DFT results

compound & symmetry & functional & remark & volume [Å³ per atom] & measured \\
\hline
SrCaTi2O6 & P4/mmm & SevenNet-0+D3(BJ) (machine-learned potential) & - & 11.8 & - \\
CrCS & Pmn21 & DFT-LDA & - & 10.5 & - \\
InCuAuLi & F$\bar{4}$3m & PET-OMAD-S (machine-learned potential) & - & 15.2 & - \\
SnNiAg$_{2}$ & Pmn2$_{1}$ & SevenNet-l3i5 (machine-learned potential) & - & 17.1 & - \\
Ni$_{3}$ZnO$_{4}$ & Pm$\bar{3}$m & rigid-ion Morse (force field) & not the ground state & 9.2 & - \\
Na$_{2}$Se & I4/mmm & GGA-PBEsol & - & 25.9 & Na2Se (Fm-3m): volume = 26.31 Å³/atom (diffraction) \\
ZrSiS & P4/nmm & r2SCAN meta-GGA & - & 17.1 & volume = 16.95 Å³/atom (diffraction) \\
low cristobalite (SiO$_{2}$) & - & Vashishta (force field) & - & 13.5 & volume = 14.36 Å³/atom (301 K, diffraction) \\